DFT results

ZnCu₂ intermetallic in #139, ε_biax = +1% in the (001) plane by PET-MAD-S 1.6 (machine-learned potential) (remark: without LO-TO splitting) -> highest optical phonon frequency at Γ 201 cm⁻¹
Pt₂ReGa intermetallic in #225, lattice fixed to that of Pt₂MnGa by GGA-PBEsol -> theoretical bandgap energy 0.0 eV
ZnPtF6 in R-3m by PBE0@PBE -> theoretical smallest valence-to-conduction band gap at the same k-point 5.672 eV
ordered Ga₀.₅Al₀.₅N in #31 by GGA-PBE -> unit-cell parameter a 3.174 Å, cell length b 5.498 Å, c-axis lattice parameter 5.140 Å, crystal density 4.618 g/cm^3, avg. NN distance rNN 1.917 Å, closest interatomic contact involving gallium 1.956 Å
In3As2Sb in P3m1, +1.5% uniaxial strain along [11-20] by PET-OMat-S (machine-learned potential) -> mean atomic volume 32 Å³ per atom
ordered Cd₀.₂Zn₀.₈Te in #119, +1% [001] uniaxial strain by DFT-LDA -> average electron effective mass 0.08 m_e
CrHf₃C₂N₂ in #99 by GGA-PBE -> unit-cell parameter a 3.218 Å, c-axis lattice parameter 8.975 Å, crystal density 11.42 g/cm^3, avg. NN distance rNN 2.168 Å, min. C–1NN distance 2.096 Å, longest center-to-vertex distance in the C coordination polyhedron 2.408 Å
In3GaTe2Se2 in F222, +1% uniaxial strain along [001] by GGA-PBEsol -> strain energy per atom 0.230 meV atom⁻¹, stress along the uniaxial loading direction (positive for tension) 0.420 GPa
SiWO5 in Pm, +1% biaxial strain in the (001) plane by GGA-PBEsol (remark: doubtful) -> directionally averaged hole effective mass (harmonic mean) 3.522 m_e
tin zirconium oxide SnZrO₃ in #160, ε_biax = +1% in the (0001) plane by r2SCAN meta-GGA -> frequency of the lowest Γ-point optical mode (negative values denote imaginary frequencies) 147.4 cm⁻¹, average high-frequency dielectric constant 5.353, polarization-averaged long-wavelength refractive index 2.314, birefringence Δn (ne − no) -0.109
MoTiSSe₃ in #156 by r²SCAN+rVV10 -> DOS within ~0.2 eV of EF 0.145 states/eV per atom
NiRhAl₂ intermetallic in #123 by r2SCAN meta-GGA -> heat of formation -0.9 eV per atom
Cu2NiAg in F-43m by GGA-PBE (remark: without LO-TO splitting) -> highest optical phonon frequency at Γ 217 cm⁻¹
thallium bismuth molybdenum oxide TlBiMo₂O₆ in #25, ε_biax = +1.5% in the (100) plane by rev-vdW-DF2 -> mean atomic volume 13 Å³ per atom
sulvanite (VCu₃S₄) by GGA-PBEsol -> mean atomic volume 19 Å³ per atom; vs experiment: volume = 19.59 Å³/atom (diffraction)
rock-salt lead(II) telluride by SevenNet-l3i5 (machine-learned potential) -> mean atomic volume 35 Å³ per atom; vs experiment: volume = 29.18 Å³/atom (diffraction)